First-principles data

PBEsol gives Co2RhNi2Al5 [P4mm] a formation energy of -0.72 eV per atom.

PBEsol+D3(BJ) predicts that a 2D sheet of BiSbTe3 (εxx = +4%, other strain components zero, x ∥ shortest lattice vector) has an ionization energy of 5.21 eV.

r2SCAN+rVV10 predicts that Fe6InSi [R-3m] has a density of states within about 0.2 eV of the Fermi level of 0.574 states/eV per atom, a spin polarisation near the Fermi level of -42.05 % and a largest spin moment on one atom of 2.675 μB.

sX-LDA gives ZnGeP2 [Pmm2] an onset of strong absorption (10 per μm) of 2.044 eV, a reflectance at 589 nm of 32.14 %, a refractive index at 589 nm of 3.542, an extinction coefficient at 589 nm of 0.500, a refractive index at 193 nm of 1.636 and an extinction coefficient at 193 nm of 2.821. In the lab, ZnGeP2 (chalcopyrite, I-42d) shows a refractive index of 3.09.

PBEsol gives PbTaNbV2O11 [R3m] (+2% (0001) biaxial strain) a volume of 15.4 Å³ per atom.

optPBE-vdW predicts that NiNb2Se6 [C2/m] has a density of states within about 0.2 eV of the Fermi level of 0.243 states/eV per atom.

PBEsol predicts that Ag4Al3 [I4mm] ((001) in-plane biaxial strain of +2.4%, no out-of-plane cell relaxation) has an energy relative to the unstrained cell of 12.14 meV/atom and a mean in-plane stress, positive in tension of 4.603 GPa.

PBEsol predicts that vanadium monotelluride [Cmcm] has a volume of 20.6 Å³ per atom. In experiments on VTe (P63/mmc), the volume is 20.61 Å³/atom (diffraction).